DFT results

[DFT-r2SCAN] Nb4CN3 [No. 221]: density of states within about 0.2 eV of the Fermi energy = 0.456 states/eV per atom, Voigt–Reuss–Hill shear modulus = 160.4 GPa, isotropic Young's modulus in the Voigt–Reuss–Hill (VRH) scheme = 412.9 GPa, C11 = 656.1 GPa, C12 = 155.7 GPa, C44 = 118.3 GPa
[DFT-PBEsol] ReO3-type tungstia, -1.5% uniaxial strain along [110], other dimensions held (remark: doubtful): lowest optical-branch frequency at the BZ center (negative for an imaginary mode) = -308.0 cm-1
[DFT-PBE] NaCuTiN2 [No. 115]: cell volume per atom = 14.2 Å³/atom
[PET-OMAD-S+D3(BJ) (machine-learned potential)] Pb3LaTa3O12 [No. 160]: cell volume per atom = 13.0 Å³/atom
[DFT-PBE] PtFeCo [No. 107]: ρ_calc = 13.18 g cm⁻³, average nearest-neighbor distance ⟨dNN⟩ = 2.509 angstrom, a = 2.774 angstrom, mean Pt-site bond distance (CN = 12) = 2.710 angstrom
[DFT-PBEsol] NaAuH2O2 [Pm]: cell volume per atom = 10.8 Å³/atom
[DFT-PBE] LiZn3B [No. 191], at 12 GPa: cell volume per atom = 12.2 Å³/atom
[HSE06@PBE] cesium strontium chloride [No. 63], +1.5% biaxial strain in the (100) plane, other dimensions held: calculated band gap Eg = 6.69 eV
[MACE-MPA-0 (machine-learned potential)] B2 RhFe: bulk modulus K = 198 GPa
[DFT-r2SCAN] Mg2GeTiO6 [No. 9]: heat of formation = -2.76 eV per atom
[GFN1-xTB (tight binding)] SnSi7 [No. 215]: bulk modulus K = 85 GPa
[MACE-MPA-0 (machine-learned potential)] MoRuN2 [No. 58] (remark: doubtful: the cells may differ in a second way, such as a distortion that only some of them made, so their differences needn't come from the stated change): cell volume per atom = 9.7 Å³/atom
[DFT (LDA)] Mo2CSi [No. 166]: cell volume per atom = 12.5 Å³/atom
[DFT-PBEsol] MoPd2NiGe2 [No. 115], -0.8% biaxial strain in the (100) plane: mean in-plane stress σ∥ (positive = tensile) = -0.742 GPa
[MACE-MPA-0 (machine-learned potential)] AlInO3 [R3c], at 10 GPa: cell volume per atom = 10.0 Å³/atom
[DFT-PBE] Mo [Im-3m]: cell volume per atom = 15.7 Å³/atom [observed: volume = 15.57 Å³/atom (diffraction)]